According to DFT (r2SCAN), zinc-blende beryllium sulphide [F-43m] (uniaxial [111] strain of +2.4%) has a V/N of 14.7 Å³/atom. Experimentally, RuAl (Pm-3m) has a volume of 13.39 Å³/atom (diffraction). According to rev-vdW-DF2, ruthenium aluminide [P63/mmc] has a V/N of 14.1 Å³/atom. Experiment gives ZnSe (F-43m) a volume of 22.55 Å³/atom (diffraction). At the DFT (PBEsol) level, zinc-blende ZnSe shows a V/N of 22.3 Å³/atom. At the revPBE level, B2 WMo [Pm-3m] shows a V/N of 16.2 Å³/atom. At the GFN1-xTB (tight binding) level, Ga3AlN4 [P3m1] shows a V/N of 12.8 Å³/atom. Experiment gives unstrained Lu (P63/mmc) a volume of 29.69 Å³/atom (diffraction). According to PET-OMAD-S (machine-learned potential), lutetium [P63/mmc] (uniaxial [0001] strain of -1%) has a V/N of 26.9 Å³/atom. At the DFT (r2SCAN) level, Hf2ZrCN2 [P-3m1] shows a V/N of 12.1 Å³/atom. When GeTe (Fm-3m) at ambient pressure is measured, the volume is 26.81 Å³/atom (diffraction). According to DFT (r2SCAN), alpha-germanium monotelluride [R3m] (at 2 gigapascals) has a V/N of 26.4 Å³/atom. According to DFT-LDA, ScAlRh2 [P4/mmm] has a V/N of 14.2 Å³/atom. As measured, ZrTe (P-6m2) has a volume of 23.68 Å³/atom (diffraction). According to DFT (PBE), WC-type zirconium monotelluride has a V/N of 24.1 Å³/atom. According to PET-OMat-S (machine-learned potential), CdAs2 [I4122] (-0.8% biaxial strain in the (001) plane) has a V/N of 26.4 Å³/atom. Measurements on ZrRu (Pm-3m) find a volume of 17.21 Å³/atom (diffraction). At the DFT (r2SCAN) level, CsCl-type ZrRu shows a V/N of 17.3 Å³/atom. Experiment gives AgCuS (Cmcm) a volume of 18.00 Å³/atom (diffraction). At the DFT-LDA level, silver copper sulfide [Cmcm] (remark: doubtful: it relaxed to a cell whose proportions differ from the given one's by over 8%) shows a V/N of 16.2 Å³/atom. In experiments on unstrained SiO2 (P42/mnm), the volume is 7.75 Å³/atom (diffraction). At the PET-OMAD-S (machine-learned potential) level, stishovite (silicon dioxide) (uniaxial [100] strain of -1%) shows a V/N of 7.8 Å³/atom. In the lab, unstrained Si (Fd-3m) shows a volume of 20.02 Å³/atom (300 K, diffraction). According to PET-OMAD-S (machine-learned potential), 2H-silicon (uniaxial [11-20] strain of +1.6%) has a V/N of 20.2 Å³/atom. Experiment gives MgF2 (P42/mnm) a volume of 10.87 Å³/atom (diffraction). According to PET-OMAD-S (machine-learned potential), rutile magnesium fluoride has a V/N of 11.0 Å³/atom. Experimentally, CsSn (I41/acd) has a volume of 45.51 Å³/atom (295 K, diffraction). At the optB88-vdW level, CsSn [Cmcm] shows a V/N of 51.3 Å³/atom. According to DFT (PBEsol), TiRu2Al [P4/mmm] has a V/N of 13.6 Å³/atom. At the optB88-vdW level, GaAlN2 [R3m] shows a V/N of 11.2 Å³/atom. Experimentally, MgO (Fm-3m) has a volume of 9.33 Å³/atom (298 K, diffraction). At the DFT (PBE) level, periclase (magnesia) shows a V/N of 9.6 Å³/atom. At the DFT (PBE) level, VMoN2 [Imm2] shows a V/N of 9.4 Å³/atom. When PbO2 (P42/mnm) is measured, the volume is 13.87 Å³/atom (diffraction). At the DFT (PBEsol) level, β-lead(IV) oxide [P42/mnm] shows a V/N of 14.2 Å³/atom. According to DFT (r2SCAN), TaTiC2 [P-6m2] has a V/N of 12.6 Å³/atom. In the lab, AlAs (F-43m) at ambient pressure shows a volume of 22.67 Å³/atom (diffraction). At the GFN1-xTB (tight binding) level, zinc-blende aluminum arsenide (at 1 gigapascals) shows a V/N of 21.4 Å³/atom. According to PET-OMAD-S (machine-learned potential), TaHfC2 [P4/mmm] has a V/N of 11.5 Å³/atom. At the PET-OMat-S (machine-learned potential) level, Ti2CSn MAX phase [P63/mmc] shows a V/N of 15.1 Å³/atom. At the PET-OMAD-S (machine-learned potential) level, Mo3Ni [Pm-3m] shows a V/N of 14.0 Å³/atom. When unstrained AgInO2 (R-3m) is measured, the volume is 14.63 Å³/atom (diffraction). At the PET-MAD-S 1.6+D3(BJ) (machine-learned potential) level, 3R-silver indium oxide (+1% (0001) biaxial strain) shows a V/N of 14.8 Å³/atom. At the DFT (r2SCAN) level, Ag2Sn [Fm-3m] shows a V/N of 22.6 Å³/atom. Experimentally, unstrained Ag2F (P-3m1) has a volume of 14.56 Å³/atom (diffraction). According to MACE-MPA-0 (machine-learned potential), silver subfluoride (Ag2F) [P-3m1] (uniaxial [1-100] strain of +1%) has a V/N of 15.4 Å³/atom. In the lab, CeO2 (Fm-3m) at ambient pressure shows a volume of 13.19 Å³/atom (295 K, diffraction). At the DFT-LDA level, ceria (cerium dioxide) (at 5 gigapascals) shows a V/N of 12.6 Å³/atom. In experiments on SrS (Fm-3m) at ambient pressure, the volume is 27.27 Å³/atom (diffraction). According to DFT (r2SCAN), B1 strontium sulphide (at 3 gigapascals) has a V/N of 26.2 Å³/atom.